First-principles data

With DFT-PBE, we obtain for zinc-blende ZnSe (space group F-43m) (+0.5% biaxial strain in the (001) plane) a mean atomic volume of 23.6 Å³/atom. In experiments on unstrained ZnSe (F-43m), the volume is 22.55 Å³/atom (diffraction).
With DFT-PBEsol, we obtain for Mg2Cd3S4Se (space group R3m) (on the lattice of Mg2Zn3S4Se) a calculated energy gap of 2.08 eV.
Calculations on AgYLiP₂ (space group Pmmm) (+1% uniaxial strain along [010]) with DFT-PBEsol yield a maximum distance from P to its first-shell neighbors of 2.208 Å and a ⟨ε_⊥⟩ of -0.321 %.
With PBE+D3(BJ), we obtain for ZrHfCl₄F₄ (space group P2) a heat of formation of -2.77 eV per atom.